When HfMn2Se4 (space group Cmmm) is calculated with r2SCAN+rVV10, the magnetic moment per atom is 0.00 μB per atom.
We ran r2SCAN+U on VAu5O4 (space group P-1) and found that its cell volume per atom is 15.8 Å³/atom.
When Ca3Sr2O5 (space group C2/m) is calculated with DFT (r2SCAN), the theoretical density is 4.12 g/cm3, the energy relative to competing phases is 30 meV atom⁻¹ and the crystal binding energy relative to isolated atoms is 5.50 eV/atom.
We ran DFT (r2SCAN) on W2InYN6 (space group C2/c) and found that its calculated minimum direct band gap is 2.25 eV.
We ran r2SCAN+U on In4FeMgO8 (space group P222_1) (remark: the magnetic order is undecided) and found that its magnetic moment per atom is 0.00 μB per atom.
When Ga2SrGeN4 (space group P3_1) is calculated with DFT (r2SCAN), the magnetic moment per atom is 0.00 μB per atom.
When RuAuF7 (space group P2_1/c) is calculated with r2SCAN+rVV10, the formation energy is -1.63 eV/atom.
When VSn2MgO6 (space group R-3) is calculated with r2SCAN+U, the theoretical density is 5.34 g/cm3 and the energy relative to competing phases is 77 meV atom⁻¹.
We ran DFT (r2SCAN) on LiNbO3-type zinc metastannate(11-20) surface (space group R3c) and found that its valence band maximum below the vacuum level is 7.20 eV.
We ran r2SCAN+U on Al2NiGeO6 (space group R3) (remark: the magnetic order is undecided) and found that its maximum local magnetic moment is 1.68 Bohr magnetons, its μ_0M_s is 0.26 T and its energy by which FM order is favored over the best competing order is 0.0 meV per magnetic atom.
When Cs4Cu4MgCoAlF24 (space group P2/m) is calculated with r2SCAN+U (remark: the magnetic order is undecided), the maximum local magnetic moment is 3.12 Bohr magnetons, the μ_0M_s is 0.09 T and the energy by which FM order is favored over the best competing order is -59 meV per magnetic atom.
We ran r2SCAN+rVV10 on MoV2Se6 (space group C2/m) and found that its maximum local magnetic moment is 0.86 Bohr magnetons, its μ_0M_s is 0.00 T, its spin polarization ratio at the Fermi energy (absolute value) is 0.00 % and its energy by which FM order is favored over the best competing order is -16 meV per magnetic atom.
We ran DFT (r2SCAN) on GaAgAu2 (space group P-4m2) and found that its theoretical density is 13.28 g/cm3, its energy relative to competing phases is 34 meV atom⁻¹, its crystal binding energy relative to isolated atoms is 3.25 eV/atom and its electronic density of states at the Fermi level N(E_F) is 0.26 per eV per atom.
When CrHfNSe2 (space group P21/m) is calculated with r2SCAN+rVV10, the formation energy is -1.38 eV/atom.
When Sc3SrAs3 (space group P4/mmm) is calculated with DFT (r2SCAN), the cell volume per atom is 25.0 Å³/atom.
When BiPoONF2 (space group Pmm2) is calculated with hybrid DFT (HSE06), the calculated VBM–CBM gap is 1.51 eV.
We ran r2SCAN+rVV10 on VLaS4 (space group P-1) and found that its formation energy is -1.55 eV/atom.
When Bi2FeTe5 (space group C2/m) is calculated with r2SCAN+rVV10, the theoretical density is 7.37 g/cm3, the energy relative to competing phases is 90 meV atom⁻¹, the crystal binding energy relative to isolated atoms is 2.93 eV/atom and the electronic density of states at the Fermi level N(E_F) is 0.25 per eV per atom.
We ran DFT (r2SCAN) on CrNiC (space group Pnma) (no spin) and found that its formation energy is 0.14 eV/atom.
When zinc aluminum selenide (space group P-42c) is calculated with DFT (r2SCAN), the cell volume per atom is 28.1 Å³/atom. Experiment gives ZnAl2Se4 (I-4) a volume of 23.58 Å³/atom (diffraction).
We ran r2SCAN+rVV10 on Pb2O3 (space group P21/c) and found that its theoretical density is 10.01 g/cm3 and its crystal binding energy relative to isolated atoms is 4.10 eV/atom. When Pb2O3 (P21/c) is measured, the density is 10.05 g/cm³ (monoclinic).
When SnCo2NiO6 (space group R3) is calculated with r2SCAN+U+rVV10, the theoretical density is 6.70 g/cm3 and the energy relative to competing phases is 67 meV atom⁻¹.
We ran r2SCAN+rVV10 on SnCdSb2(100) surface (space group I-42d) and found that its surface energy σ is 0.57 J m⁻².
When Cu3AsP (space group P-3m1) is calculated with r2SCAN+rVV10, the formation energy is -0.06 eV/atom.